Simulation summary

triclinic GaHgBr4 (P-1, #2) by r²SCAN+D3(BJ) => cell parameter a 6.682 Å, b lattice parameter 6.761 Å, lattice parameter c 9.797 Å, ρ_calc 5.227 g/cm^3, ⟨d_NN⟩ 2.381 Å
rhombohedral Ga5In2PSb6 (R3m, #160), at 0.5 GPa by r²SCAN => cell parameter a 4.343 Å, lattice parameter c 74.79 Å, ρ_calc 5.462 g/cm^3, ⟨d_NN⟩ 2.623 Å, shortest bond length from Sb to its first coordination sphere 2.641 Å, distance from antimony to the furthest atom in its first coordination sphere 2.811 Å
tetragonal Cu2Pd3W (P4/mmm, #123), +1% biaxial strain in the (001) plane by r²SCAN => cell parameter a 2.802 Å, lattice parameter c 10.62 Å, ρ_calc 12.55 g/cm^3, ⟨d_NN⟩ 2.633 Å, shortest bond length from Pd to its first coordination sphere 2.588 Å, distance from palladium to the furthest atom in its first coordination sphere 2.802 Å
cubic ordered Mg0.5Zn0.5Co2S4 (F-43m, #216) by HSE06 => cell parameter a 9.661 Å, ρ_calc 4.287 g/cm^3, ⟨d_NN⟩ 2.279 Å, shortest bond length from S to its first coordination sphere 2.256 Å, distance from sulfur to the furthest atom in its first coordination sphere 2.382 Å
HfTi3CrC5 (R3m), -2.25% biaxial strain in the (0001) plane by r²SCAN => cell parameter a 3.009 Å, lattice parameter c 37.92 Å, ρ_calc 7.272 g/cm^3, ⟨d_NN⟩ 2.129 Å, shortest bond length from Ti to its first coordination sphere 2.141 Å, distance from titanium to the furthest atom in its first coordination sphere 2.156 Å
monoclinic ordered Sr0.5Ca0.5LaAgTe3 (Pm, #6) by HSE06 => cell parameter a 9.222 Å, b lattice parameter 4.399 Å, lattice parameter c 9.898 Å, ρ_calc 5.861 g/cm^3, ⟨d_NN⟩ 3.033 Å, lattice angle β of the conventional cell 101.9 deg
AlB2-type ZrB2 (P6/mmm), +1% uniaxial strain along [0001] by r²SCAN => cell parameter a 3.161 Å, lattice parameter c 3.588 Å, ρ_calc 6.035 g/cm^3, ⟨d_NN⟩ 2.070 Å, shortest bond length from Zr to its first coordination sphere 2.559 Å, distance from zirconium to the furthest atom in its first coordination sphere 2.559 Å; vs measured: unstrained ZrB2 (P6/mmm): a = 3.17, c = 3.53 Å, density = 6.1 g/cm³ (pore-free)
tetragonal CoRuSc4 (P4/mmm, #123), +1.5% biaxial strain in the (001) plane by GGA-PBEsol => cell parameter a 3.196 Å, lattice parameter c 11.19 Å, ρ_calc 4.938 g/cm^3, ⟨d_NN⟩ 2.705 Å, shortest bond length from Ru to its first coordination sphere 2.720 Å, distance from ruthenium to the furthest atom in its first coordination sphere 2.720 Å
TeAs2 (P-3m1), at 0.5 GPa by r²SCAN+D3(BJ) => cell parameter a 3.912 Å, lattice parameter c 16.56 Å, ρ_calc 6.297 g/cm^3, ⟨d_NN⟩ 2.709 Å, shortest bond length from Te to its first coordination sphere 2.787 Å, distance from tellurium to the furthest atom in its first coordination sphere 2.949 Å
Ga4AlAs3Sb2 (Imm2), at 2 GPa by HSE06 => cell parameter a 4.109 Å, b lattice parameter 4.110 Å, lattice parameter c 28.95 Å, ρ_calc 5.258 g/cm^3, ⟨d_NN⟩ 2.501 Å, shortest bond length from Al to its first coordination sphere 2.459 Å
orthorhombic NiMoTiSi3 (Amm2, #38) by GGA-PBEsol => cell parameter a 3.407 Å, b lattice parameter 3.617 Å, lattice parameter c 13.05 Å, ρ_calc 5.924 g/cm^3, ⟨d_NN⟩ 2.432 Å
KOsOBr4 (C2/m), -0.8% uniaxial strain along [001] by r²SCAN+D3(BJ) => cell parameter a 13.04 Å, b lattice parameter 3.706 Å, lattice parameter c 7.629 Å, ρ_calc 5.340 g/cm^3, ⟨d_NN⟩ 2.429 Å, shortest bond length from Br to its first coordination sphere 2.497 Å
monoclinic GaCrSe3 (P2_1/m, #11), spins ferromagnetic by r²SCAN+rVV10 => cell parameter a 6.292 Å, b lattice parameter 3.728 Å, lattice parameter c 10.08 Å, ρ_calc 5.074 g/cm^3, ⟨d_NN⟩ 2.422 Å, lattice angle β of the conventional cell 96.99 deg
hexagonal Hf2CAs (P6_3/mmc, #194), +2% biaxial strain in the (0001) plane by r²SCAN => cell parameter a 3.517 Å, lattice parameter c 12.15 Å, ρ_calc 11.33 g/cm^3, ⟨d_NN⟩ 2.458 Å, shortest bond length from Hf to its first coordination sphere 2.370 Å, distance from hafnium to the furthest atom in its first coordination sphere 2.370 Å
monoclinic ordered Sn2ZnS1.5Se1.5 (C2/m, #12) by r²SCAN => cell parameter a 20.80 Å, b lattice parameter 3.929 Å, lattice parameter c 7.293 Å, ρ_calc 5.523 g/cm^3, ⟨d_NN⟩ 2.716 Å, lattice angle β of the conventional cell 108.7 deg
rhombohedral ordered Mg0.6Hg0.2Zn0.2S (R3m, #160) by HSE06 => cell parameter a 4.007 Å, lattice parameter c 49.06 Å, ρ_calc 3.646 g/cm^3, ⟨d_NN⟩ 2.431 Å
rhombohedral MoH3F3 (R3m, #160), at 12 GPa by HSE06+D3 => cell parameter a 6.275 Å, lattice parameter c 4.618 Å, ρ_calc 4.934 g/cm^3, ⟨d_NN⟩ 1.754 Å, shortest bond length from F to its first coordination sphere 2.047 Å, distance from fluorine to the furthest atom in its first coordination sphere 2.104 Å
rhombohedral strontium zincate (R-3m, #166) by HSE06 => cell parameter a 3.827 Å, lattice parameter c 18.01 Å, ρ_calc 4.033 g/cm^3, ⟨d_NN⟩ 1.950 Å, shortest bond length from O to its first coordination sphere 1.753 Å, distance from oxygen to the furthest atom in its first coordination sphere 1.753 Å
tetragonal CuNi2Pd4Co (P4mm, #99), +1% biaxial strain in the (001) plane by GGA-PBEsol => cell parameter a 2.698 Å, lattice parameter c 14.08 Å, ρ_calc 10.78 g/cm^3, ⟨d_NN⟩ 2.586 Å, shortest bond length from Pd to its first coordination sphere 2.577 Å, distance from palladium to the furthest atom in its first coordination sphere 2.698 Å
tetragonal Rh2USi2 (I4/mmm, #139) by GGA-PBEsol => cell parameter a 3.962 Å, lattice parameter c 10.01 Å, ρ_calc 10.56 g/cm^3, ⟨d_NN⟩ 2.496 Å, shortest bond length from Si to its first coordination sphere 2.333 Å, distance from silicon to the furthest atom in its first coordination sphere 2.390 Å; vs measured: a = 4.01, c = 10.01 Å (diffraction)
rhombohedral ordered InP0.25Sb0.75 (R3m, #160) by r²SCAN => cell parameter a 4.523 Å, lattice parameter c 44.38 Å, ρ_calc 5.421 g/cm^3, ⟨d_NN⟩ 2.729 Å
tetragonal AuV8 (I4/mmm, #139) by r²SCAN => cell parameter a 8.929 Å, lattice parameter c 3.091 Å, ρ_calc 8.146 g/cm^3, ⟨d_NN⟩ 2.543 Å
monoclinic ZnSn3Mg2O6 (Pm, #6) by r²SCAN+rVV10 => cell parameter a 4.899 Å, b lattice parameter 3.453 Å, lattice parameter c 10.95 Å, ρ_calc 5.074 g/cm^3, ⟨d_NN⟩ 2.030 Å, lattice angle β of the conventional cell 90.09 deg
Sn7Ge5 (Cm) by r²SCAN => cell parameter a 6.204 Å, b lattice parameter 5.555 Å, lattice parameter c 16.98 Å, ρ_calc 6.880 g/cm^3, ⟨d_NN⟩ 2.758 Å, lattice angle β of the conventional cell 100.0 deg
Sn4Si9C (Cm), -0.8% uniaxial strain along [001] by r²SCAN => cell parameter a 17.01 Å, b lattice parameter 3.916 Å, lattice parameter c 9.732 Å, ρ_calc 4.063 g/cm^3, ⟨d_NN⟩ 2.299 Å, shortest bond length from C to its first coordination sphere 1.924 Å
orthorhombic Cu6Ni6Ag2Co (Fmm2, #42), at 6 GPa by GGA-PBEsol => cell parameter a 3.587 Å, b lattice parameter 10.77 Å, lattice parameter c 17.48 Å, ρ_calc 9.915 g/cm^3, ⟨d_NN⟩ 2.436 Å, shortest bond length from Ag to its first coordination sphere 2.503 Å
HfSn2SiO8 (Immm) by r²SCAN => cell parameter a 6.156 Å, b lattice parameter 6.532 Å, lattice parameter c 6.636 Å, ρ_calc 7.118 g/cm^3, ⟨d_NN⟩ 1.907 Å
FePd2Se2 (Ibam), -2.4% uniaxial strain along [010] by GGA-PBEsol => cell parameter a 5.916 Å, b lattice parameter 10.18 Å, lattice parameter c 5.036 Å, ρ_calc 9.343 g/cm^3, ⟨d_NN⟩ 2.364 Å, shortest bond length from Fe to its first coordination sphere 2.283 Å; vs measured: FePd2Se2 (Ibam): a = 5.96, b = 10.576, c = 5.078 Å (single crystal, 295 K, single-crystal X-ray diffraction, on the paper's own axes)
orthorhombic CoAgCl3 (Cmc2_1, #36) by r²SCAN+D3(BJ) => cell parameter a 3.742 Å, b lattice parameter 20.00 Å, lattice parameter c 6.253 Å, ρ_calc 3.877 g/cm^3, ⟨d_NN⟩ 2.326 Å
Cd2HgS2Te (Cm), at 1 GPa by HSE06 => cell parameter a 14.28 Å, b lattice parameter 4.304 Å, lattice parameter c 6.062 Å, ρ_calc 6.074 g/cm^3, ⟨d_NN⟩ 2.585 Å, shortest bond length from Hg to its first coordination sphere 2.566 Å
tetragonal Al3Ir2Fe (P4/mmm, #123) by GGA-PBEsol => cell parameter a 2.935 Å, lattice parameter c 8.851 Å, ρ_calc 11.35 g/cm^3, ⟨d_NN⟩ 2.521 Å
monoclinic Ni3Cu3Co2 (Pm, #6) by GGA-PBEsol => cell parameter a 4.975 Å, b lattice parameter 3.474 Å, lattice parameter c 5.504 Å, ρ_calc 9.384 g/cm^3, ⟨d_NN⟩ 2.439 Å, lattice angle β of the conventional cell 115.7 deg